Simulation summary

## A15 IrNb3, (001)-plane biaxial strain: +2.4%
PET-OMAD-S (machine-learned potential) results
ΔE vs. the undeformed cell: 22.36 meV/atom
average in-plane normal stress (+ tensile, − compressive): 8.657 GPa

## GeNi (space group Pmmn)
r2SCAN results
calculated band-gap energy: 0.00 eV

## SnGeSi8C10 (space group Pm)
GFN1-xTB (tight binding) results
hole effective mass (harmonic mean over directions): 1.026 mₑ

## I3PbTl (space group Pm-3m), at a pressure of 2 GPa
rVV10 results
hole effective mass (harmonic mean over directions): 0.086 mₑ

## ZrSSe, sheet
r2SCAN results
remark: doubtful
ionization potential (IP): 6.90 eV

## PtZr3 (space group P63/mmc)
PBE results
near-Fermi-level density of states (DOS, window half-width ≈ 0.2 eV): 1.069 states/eV per atom

## Co2GeSi (space group P21), +2.4% uniaxial deformation along [001]
PET-MAD-S 1.6+D3(BJ) (machine-learned potential) results
ΔE vs. the undeformed cell: 4.655 meV/atom
uniaxial stress (+ tensile, − compressive): 5.357 GPa

## Ga4Hg4SSe7 (space group P3m1), at a pressure of 2 GPa
r2SCAN results
near-Fermi-level density of states (DOS, window half-width ≈ 0.4 eV): 0.466 states/eV per atom

## SnOS (space group P4/nmm)
LDA results
near-Fermi-level density of states (DOS, window half-width ≈ 0.2 eV): 0.472 states/eV per atom

## Hf3VS8 (space group P-3m1), -1% biaxial strain in the (0001) plane
LDA+U results
magnetic moment: 0.11 μB/atom

## Br2LaZr (space group R3m), (0001)-plane biaxial strain: -0.5%
PBE+D3(BJ) results
average electron speed at the Fermi level: 1.018 10⁵ m/s
ΔE vs. the undeformed cell: 0.294 meV/atom
average in-plane normal stress (+ tensile, − compressive): -0.374 GPa

## AlIn3N4 (space group Pm)
SevenNet-l3i5 (machine-learned potential) results
elastic Debye temperature θ_D: 430.1 K

## NaO (space group Immm), (010)-plane biaxial strain: -3.6%
PBE results
remark: without LO-TO splitting
highest optical phonon frequency at Γ: 834 cm^-1
measured: unstrained NaO (P-62m): highest zone-centre phonon = 793 cm⁻¹ (powder, Raman spectroscopy)

## PtCu3As2 (space group P-4m2)
RPBE results
near-Fermi-level density of states (DOS, window half-width ≈ 0.2 eV): 0.368 states/eV per atom

## CoCu (space group P3m1), (0001) plane strained biaxially by +1.5%, remaining dimensions unchanged
PBE results
near-Fermi-level density of states (DOS, window half-width ≈ 0.2 eV): 0.710 states/eV per atom
spin polarization near the Fermi level: -54.05 %
largest local magnetic moment (spin contribution): 1.669 Bohr magnetons
ΔE vs. the undeformed cell: 6.357 meV/atom
average in-plane normal stress (+ tensile, − compressive): 5.860 GPa

## S2Se2VW (space group P-3m1), using the WMoS2Se2 cell parameters
PBE+D3(BJ) results
calculated band-gap energy: 0.00 eV

## Cd3STe2 (space group P3m1)
GW (G0W0@PBE) results
calculated band-gap energy: 0.77 eV

## PtPd2CoSi4 (space group Pm)
MS2 results
remark: doubtful: it includes the strain energy of another functional's geometry
formation energy: -0.48 eV/atom

## HfO8Ti3 (space group Pm), (001)-plane biaxial strain: -2%
HSEsol results
calculated band-gap energy: 4.77 eV

## Hf2N2S (space group P63/mmc), -4.5% biaxial strain in the (0001) plane
PBEsol results
average electron effective mass: 0.38 mₑ

## GeSi2Sn2 (space group Imm2), -1.2% uniaxial deformation along [100]
r2SCAN results
distance from tin to the furthest atom in its first coordination sphere: 2.756 Å
mean strain normal to the load axis: 0.283 %

## N2NbTi (space group P4/mmm), (110)-plane biaxial strain: +1.6%
CHGNet 0.3.0 (machine-learned potential) results
average volume per atom: 10.5 Å3/atom

## Ag3Au5 (space group I4/mmm), +1% biaxial strain in the (110) plane
SevenNet-l3i5 (machine-learned potential) results
average volume per atom: 18.1 Å3/atom

## Cu3Co5 (space group Pmm2)
revTPSS results
calculated band-gap energy: 0.00 eV

## Hf3Se4Te2 (space group P-3m1)
PBE results
calculated band-gap energy: 0.00 eV

## Ti4TaCN4 (space group Imm2)
SevenNet-0 (machine-learned potential) results
remark: without LO-TO splitting
highest optical phonon frequency at Γ: 591 cm^-1

## BaO3Sr2 (space group P-3m1)
PBEsol results
lowest q = 0 optical phonon frequency ν_opt (minus sign if imaginary): 65.43 cm^-1
ε_∞ (isotropic average): 4.059
orientationally averaged refractive index in the long-wavelength limit: 2.015
birefringence n_∥ − n_⊥ relative to the optic axis: -0.003

## TiSi (space group Cmmm), +4.5% biaxial strain in the (010) plane, other dimensions held
PBEsol results
remark: without LO-TO splitting
highest optical phonon frequency at Γ: 295 cm^-1

## SiGe (space group Pmma)
PBEsol results
modulus of rigidity (Hill average): 55.92 GPa
E_Hill: 136.4 GPa
structural energy difference relative to the Cm form: 0.74 meV/atom

## Al2GaP3 (space group P3m1)
PBE results
calculated band-gap energy: 1.57 eV

## wurtzite ClLi
PBE results
calculated lowest direct bandgap: 5.926 eV
measured: ClLi (NaCl structure, Fm-3m): band gap = 9.4 eV

## Al2PSb (space group R3m), at a pressure of 2 GPa
PET-OMat-S (machine-learned potential) results
C44: 28.48 GPa